First-principles data

Formula; Space group; System; Functional; Remark; Result; experiment
GaAlO₃; Cm, No. 8; (001) in-plane biaxial strain of +1.6%; vdW-DF-C09; -; calculated E_gap 2.69 eV; GaAlO3 (alloy, R-3c): band gap 6.45 eV (film, XPS energy-loss onset)
MoTaS₄; P-6m2, No. 187; in the MoReS₄ lattice; PBE+D3(BJ); -; "average distance from each atom to its closest neighbor 2.413 Å; mean bond length between the Ta site and its 6 nearest neighbours 2.433 Å"; -
GeSi₃; P3m1, No. 156; (0001) in-plane biaxial strain of -1.5%; GW (G₀W₀@PBE); -; calculated smallest valence-to-conduction band gap at the same k-point 1.458 eV; -
Pt6Ge2Si; P-62m; +2% uniaxial strain along [1-100]; LDA; -; mean atomic volume 14.7 Å^3/atom; -
Zn₂MnO₄; P4₁22, No. 91; -; PBE+U; -; "cell length a 6.021 Å; unit-cell parameter c 8.378 Å"; -
Li₂AuP; Cmcm, No. 63; -; PBE; without LO-TO splitting; ω_max(Γ) 421 1/cm; -
BaSrF₂Cl₂; Imma, No. 74; under uniaxial strain of +1% in the [010] direction, other dimensions fixed; HSE06@PBE; -; calculated E_gap 7.10 eV; -
TiMoCo; Ima2, No. 46; (100) in-plane biaxial strain of +2.4%; PW91; -; density of states within about 0.2 eV of the Fermi energy 1.091 states/eV per atom; -